Calculated properties

formula & space group & system & functional & mean atomic volume [Å³ per atom] & experimental value \\
\hline
In₃AgSb₂Te₂ & No. 115 & +2% biaxial strain in the (001) plane & PET-OMAD-S+D3(BJ) (machine-learned potential) & 33.0 & - \\
B2PAs & I-42d & - & r²SCAN & 12.6 & - \\
Mg2Ge4S3Se3 & Cm & - & PET-OMAD-S (machine-learned potential) & 20.0 & - \\
PbSnGe₂ & No. 115 & - & PET-OMAD-S (machine-learned potential) & 30.1 & - \\
MoHf₂ & No. 164 & - & BEEF-vdW & 19.7 & - \\
4H-metallic silver & - & - & r²SCAN & 17.3 & volume = 18.04 Å³/atom (diffraction) \\
Al₂Mg₂S₃Te₂ & No. 164 & -1.6% biaxial strain in the (0001) plane & optB86b-vdW & 23.4 & - \\
LaTaO4 & I41/a & - & PET-OMat-S (machine-learned potential) & 14.4 & LaTaO4 (Cmc21): volume = 13.72 Å³/atom (diffraction) \\
Sc₂LaNO₂ & No. 164 & - & BEEF-vdW & 13.2 & - \\
PoTe₃Se₈ & No. 10 & - & vdW-DF2 & 32.1 & - \\
Bi₂Sr₃O₈ & No. 166 & - & HISS+SOC & 16.6 & - \\
CuIrMo₂ & No. 69 & - & PBEsol & 14.0 & - \\